Simulation summary

[LDA] MnP-type CoP: mean atomic volume = 10.9 Å³ per atom; vs experiment: volume = 11.66 Å³/atom (diffraction)
[PET-MAD-S 1.6 (machine-learned potential)] FeSi-type RhSn, uniaxial strain ∥ [110]: -0.5%: mean atomic volume = 17.0 Å³ per atom; vs experiment: unstrained RhSn (P213): volume = 16.90 Å³/atom (diffraction)